First-principles data

1. rhombohedral Zr3Si3N8 [R3]: GLLB-SC theoretical minimum direct band gap 4.588 eV
2. tetragonal Cd2STe [P-4m2]: DFT-LDA bulk modulus K 54 GPa
3. trigonal palladium thiophosphate [P-3m1], ε_[1-100] = +3%, uniaxial: GLLB-SC effective mass of electrons 1.17 m_0
4. Nb8AsP7 [C2]: DFT (PBE) unit-cell edge length a 4.754 Å, b lattice parameter 11.46 Å, lattice parameter c 9.506 Å, mass per unit volume 6.639 g/cm³, ⟨dNN⟩ 2.537 Å, interaxial angle β in the conventional cell 90.25 deg
5. bismuth sulfobromide, isolated sheet, biaxially strained in plane by -0.75%: DFT (PBEsol) (remark: doubtful: the k-points may have missed a band edge, or a crossing of bands) ionisation energy 6.64 eV
6. face-centered cubic platinum: DFT (PBEsol) volume 15.1 Å³ per atom; vs expt.: volume = 15.09 Å³/atom (diffraction)
7. tetragonal C5SnN8 [I-4]: DFT (PBE) (remark: doubtful: it includes the strain energy of another functional's geometry) ΔHf 0.60 eV/atom
8. orthorhombic manganese selenate [Pnma]: PBE+U unit-cell edge length a 9.381 Å, b lattice parameter 7.138 Å, lattice parameter c 5.107 Å; vs expt.: a = 9.219 Å (powder, X-ray and neutron diffraction, on the paper's own axes)